{"formula": "PtSnO4", "sg": "P2/c", "xc": "r2SCAN", "lattice thermal conductivity along a at 300 K by the Boltzmann equation in r2SCAN [W/(m K)]": 28.46, "lattice thermal conductivity along b at 300 K by the Boltzmann equation in r2SCAN [W/(m K)]": 30.88, "lattice thermal conductivity along c at 300 K by the Boltzmann equation in r2SCAN [W/(m K)]": 43.65, "free path beyond which half of the heat is carried at 300 K by the Boltzmann equation in r2SCAN [nm]": 132.7, "mean lattice thermal conductivity with one isotope of each element at 300 K by the Boltzmann equation in r2SCAN [W/(m K)]": 35.06, "share of the heat-carrying phonons' scattering that is by four-phonon collisions at 300 K by the Boltzmann equation in r2SCAN [%]": 2.5}
{"formula": "KWMo2Te3", "sg": "P2_1/m", "xc": "r2SCAN", "phonon-limited resistivity at 300 K along the best direction in r2SCAN [μΩ cm]": 87.15, "ratio of the highest to the lowest resistivity by direction in r2SCAN": 256.32, "phonon-limited resistivity at 77 K by Ziman's formula in r2SCAN [μΩ cm]": 42.46, "rise of the phonon-limited resistivity with temperature at 300 K in r2SCAN [% per K]": 0.359, "Drude lifetime of the electrons at 300 K in r2SCAN [fs]": 7.7, "plasma energy in r2SCAN [eV]": 1.59}
{"formula": "Li3YAs2 (0001)", "sg": "P-3m1", "xc": "r2SCAN", "surface energy [J/m²]": 0.59}
{"formula": "PbDyBi3Si3O13", "sg": "P63", "xc": "r2SCAN", "bulk modulus [GPa]": 82}
{"formula": "Ti3C2O2", "sg": "R-3m", "xc": "r2SCAN", "net magnetic moment [μB per atom]": 0.00}
{"formula": "AlReO4", "sg": "I-4m2", "xc": "r2SCAN", "density [g/cm³]": 6.92, "energy above competing phases [meV/atom]": 190, "cohesive energy [eV/atom]": 5.94, "states at Fermi level [per eV per atom]": 0.14}
{"formula": "aluminum orthoarsenate (AlAsO4)", "sg": "I4_1md", "case": "temperature: 300, grain: 20", "xc": "Boltzmann equation in r²SCAN", "mean lattice thermal conductivity at 300 K by the Boltzmann equation in r2SCAN [W/(m K)]": 27.96, "lattice thermal conductivity in its worst direction at 300 K by the Boltzmann equation in r2SCAN [W/(m K)]": 26.33, "ratio of the best direction's lattice thermal conductivity to the worst's at 300 K by the Boltzmann equation in r2SCAN": 1.19, "mean width of the phonons, as a share of their frequency, at 300 K by the Boltzmann equation in r2SCAN [%]": 0.84, "share of the lattice thermal conductivity that is tunnelling between modes at 300 K by the Boltzmann equation in r2SCAN [%]": 1.75, "mean lattice thermal conductivity in r2SCAN at 300 K in grains of 20 nm [W/(m K)]": 8.1}
{"formula": "NdCrB4", "sg": "Pbam", "xc": "r2SCAN", "remark": "4f moments left out", "largest atomic moment [μB]": 1.84, "magnetisation [T]": 0.00, "size of the spin polarisation at Fermi level [%]": 0.00, "lead of parallel spins over the best other order [meV per magnetic atom]": -263}
{"formula": "AlO(OH)", "sg": "Cmc21", "xc": "HSE06", "calculated band gap [eV]": 7.24}
{"formula": "LiAuIn2", "sg": "Fm-3m", "xc": "r²SCAN+rVV10", "net magnetic moment [μB per atom]": 0.00}
{"formula": "PrCr2Si2C", "sg": "P4/mmm", "xc": "r2SCAN", "remark": "4f moments left out", "largest atomic moment [μB]": 1.51, "magnetisation [T]": 0.00, "size of the spin polarisation at Fermi level [%]": 0.00, "lead of parallel spins over the best other order [meV per magnetic atom]": -13}
{"formula": "3R-copper aluminum dioxide", "case": "temperature: 500", "xc": "r2SCAN", "lattice thermal conductivity along c at 500 K by the Boltzmann equation in r2SCAN [W/(m K)]": 35.59}
{"formula": "manganese monoselenide (MnSe)", "sg": "P6_3mc", "xc": "r2SCAN", "density [g/cm³]": 4.45, "energy above competing phases [meV/atom]": -202, "cohesive energy [eV/atom]": 3.82, "experiment": "MnSe (Fm-3m): density = 5.55 g/cm³ (288 K); MnSe (α, Fm-3m): cohesive energy = 697.5 kJ/mol (298 K, mass spectrometry)"}
{"formula": "MgIn2P4", "sg": "I-42d", "case": "temperature: 300, grain: 20, mass of: In, mass: 31.0", "xc": "Boltzmann equation in r²SCAN+rVV10, with In's mass set to 31", "mean lattice thermal conductivity in grains of 20 nm at 300 K by the Boltzmann equation in r2SCAN, with one element's mass changed [W/(m K)]": 2.12}
{"formula": "ThBeB3", "sg": "P4/mbm", "xc": "r2SCAN", "resistivity at 300 K of a square wire 8 nm wide in r2SCAN [μΩ cm]": 40.1}
{"formula": "LiMg2NTe", "sg": "P4/mmm", "xc": "r2SCAN", "shear modulus [GPa]": 58, "Young's modulus [GPa]": 138}
{"formula": "rhombohedral lead(II) zirconate", "sg": "R3c", "case": "gap: G0W0, wavelength: 589, thickness: 500", "xc": "r²SCAN+rVV10 with independent particles and G0W0's gap, at long wavelengths", "long-wave refractive index by independent particles": 2.28, "long-wave birefringence by independent particles": 0.028, "experiment": "PbZrO3 (Pbam): refractive index = 2.18 (at 589 nm, middle principal value)"}
{"formula": "ZrWO5", "sg": "Pmmn", "xc": "r²SCAN+U", "formation energy [eV per atom]": -2.76}
{"formula": "Sc3Mg7N2", "sg": "P-3m1", "xc": "r2SCAN", "shear modulus [GPa]": 36, "Young's modulus [GPa]": 91}
{"formula": "Bi12TiO20", "sg": "I23", "xc": "r²SCAN with independent particles and HSE06's gap", "Abbe number": 19.2, "spread of the onset of absorption between polarisations [eV]": 0.00, "electronic permittivity by independent particles": 5.33, "limiting solar efficiency of a film 500 nm thick [%]": 0.0, "absorption coefficient at 589 nm [per μm]": 0.00}
{"formula": "Ga2GeTe", "sg": "I-42d", "xc": "r²SCAN+rVV10", "density [g/cm³]": 5.39, "energy above competing phases [meV/atom]": -15, "cohesive energy [eV/atom]": 3.38}
{"formula": "Bi17W3O33", "sg": "P1", "xc": "r²SCAN+U", "formation energy [eV per atom]": -1.53}
{"formula": "stannous telluride (SnTe)", "sg": "P6_3mc", "xc": "r²SCAN+rVV10", "volume [Å³ per atom]": 40.1, "experiment": "SnTe (Fm-3m): volume = 31.11 Å³/atom (diffraction)"}
{"formula": "Ca2WO5", "sg": "Pna2_1", "xc": "r²SCAN+U", "formation energy [eV per atom]": -2.92}